Computed values

Task: estimate the SCAN result for nickel germanide (space group F-43m, No. 216).
Answer: theoretical band gap 0.00 eV

Q: What does BEEF-vdW give for Y2CoAuO6 (space group R-3, No. 148)?
A: The net magnetic moment is 0.20 μB/atom.

Task: estimate the SevenNet-0 (machine-learned potential) result for elpasolite cesium silver antimony chloride.
Answer: volume 32.0 Å³/atom
In the lab, it shows a volume of 30.32 Å³/atom (213 K, diffraction).

Task: estimate the DFT-PBEsol result for CoCu2Ni2 (space group I4mm).
Answer: formation energy 0.06 eV/atom